Calculated properties

Sn$_2$GeSi (space group P-4m2) by DFT-r2SCAN -> a-axis length 4.297 Å, c-axis length 6.052 Å
HfTa$_3$C$_4$ (space group Pm-3m) by DFT-r2SCAN -> a-axis length 4.502 Å
SnPb3O4 (space group I4mm) by rev-vdW-DF2 -> a-axis length 5.628 Å, c-axis length 10.01 Å, mass per unit volume 8.427 g/cm³, mean nearest-neighbor separation 2.266 Å, average spacing between neighboring layers 5.004 Å
Fe$_3$Sn (space group Fm-3m) by DFT-PBEsol -> a-axis length 5.914 Å, mass per unit volume 9.191 g/cm³, mean nearest-neighbor separation 2.561 Å, minimum atomic pair distance r$_{min}$ 2.561 Å
NiCuAl$_5$ (space group R3m) by DFT-PBEsol -> a-axis length 2.774 Å, c-axis length 44.77 Å
Ge$_7$Si (space group R3m), As$_{\mathrm{Ge}}$ defect (site 3 of 7), substitution level 1/28 by DFT-r2SCAN -> a-axis length 4.006 Å, c-axis length 39.17 Å, mean dopant-site bond length (CN = 4) 2.506 Å, relative change in mean atomic volume 1.171 %
Ge$_3$Si$_3$N$_8$ (space group R3), B$_{\mathrm{Si}}$ defect, substitution level 1/6 by DFT-PBE -> a-axis length 9.372 Å, c-axis length 5.748 Å, mean dopant-site bond length (CN = 4) 1.629 Å, relative change in mean atomic volume -2.413 %
CuPt-ordered InGaAs$_2$ by DFT-PBE -> a-axis length 4.223 Å, c-axis length 20.74 Å, mass per unit volume 5.200 g/cm³, mean nearest-neighbor separation 2.539 Å, minimum atomic pair distance r$_{min}$ 2.485 Å
cubic RuSe$_2$, Bi$_{\mathrm{Ru}}$ defect, substitution level 1/8 by DFT-r2SCAN -> a-axis length 6.101 Å, mean dopant-site bond length (CN = 6) 2.808 Å, relative change in mean atomic volume 6.697 %
HfSnS$_2$Se$_2$ (space group C2) by DFT-PBE -> a-axis length 8.682 Å, b-axis lattice constant 10.49 Å, c-axis length 6.076 Å
chalcopyrite CuInS$_2$ by DFT-PBE -> a-axis length 5.578 Å, c-axis length 11.24 Å, mass per unit volume 4.606 g/cm³, mean nearest-neighbor separation 2.378 Å, minimum atomic pair distance r$_{min}$ 2.331 Å [lab value: a = 5.528, c = 11.08 Å (chalcopyrite, 298 K), density = 4.78 g/cm³ (roquesite, calculated from cell, X-ray cell)]
NaLiSe (space group F-43m) by DFT-PBE -> a-axis length 6.491 Å, mass per unit volume 2.644 g/cm³, mean nearest-neighbor separation 2.811 Å, mean separation ⟨d⟩ between sodium and its 4 closest neighbors 2.811 Å
FeSi-type PtAl by DFT-PBE -> a-axis length 4.916 Å [lab value: a = 4.863 Å (FeSi type, powder XRD with LaB6 standard)]
delafossite CuInO$_2$, F$_{\mathrm{O}}$ defect, substitution level 1/14 by DFT-PBEsol -> a-axis length 3.319 Å, c-axis length 17.39 Å, mean dopant–nearest-neighbour distance 1.881 Å, relative change in mean atomic volume 2.189 %
MoSeS (space group P-3m1), Sb$_{\mathrm{Se}}$ defect (site 1 of 2), doped with 8.33% antimony by r2SCAN+D3(BJ) -> a-axis length 3.230 Å, c-axis length 25.60 Å, mean dopant-site bond length (CN = 3) 2.771 Å, relative change in mean atomic volume 0.840 %
Zr$_4$S$_2$Se$_3$Te$_3$ (space group P3m1), I$_{\mathrm{Te}}$ defect (site 3 of 3), substitution level 1/9 by rVV10 -> a-axis length 3.778 Å, c-axis length 26.57 Å, mean dopant-site bond length (CN = 3) 3.020 Å, relative change in mean atomic volume 0.353 %
CoNiGe$_2$ (space group Pmc2$_1$), at a (100) biaxial strain of +2%, indices referred to the ordered structure's axes by DFT-PBE -> a-axis length 3.316 Å, b-axis lattice constant 6.062 Å, c-axis length 5.405 Å
Na$_3$BiO$_4$ (space group I-42m) by DFT-r2SCAN -> a-axis length 5.158 Å, c-axis length 10.12 Å, mass per unit volume 4.216 g/cm³, mean nearest-neighbor separation 2.115 Å, minimum atomic pair distance r$_{min}$ 2.004 Å
Si$_4$CGe$_3$ (space group Pm), B$_{\mathrm{C}}$ defect (site 2 of 2), substitution level 1/4 by DFT-PBE -> a-axis length 6.545 Å, b-axis lattice constant 3.740 Å, c-axis length 12.44 Å, mean dopant-site bond length (CN = 4) 2.126 Å, relative change in mean atomic volume 0.481 %
Na$_2$TiWO$_6$ (space group R3) by DFT-PBE -> a-axis length 5.457 Å, c-axis length 13.56 Å, mass per unit volume 5.322 g/cm³, mean nearest-neighbor separation 1.973 Å, mean separation ⟨d⟩ between sodium and its 6 closest neighbors 2.510 Å
Cu by DFT-PBE -> a-axis length 3.632 Å [lab value: a = 3.61 Å (cubic)]
Fe$_3$Pt$_4$Ni$_5$ (space group Pmmm) by DFT-r2SCAN -> a-axis length 3.646 Å, b-axis lattice constant 3.734 Å, c-axis length 11.19 Å
Mg$_5$ZnO$_6$ (space group P2/m) by DFT-PBE -> a-axis length 5.219 Å, b-axis lattice constant 3.016 Å, c-axis length 7.381 Å
K$_4$IrO$_4$ (space group I4/m) by DFT-PBEsol -> a-axis length 7.808 Å, c-axis length 5.333 Å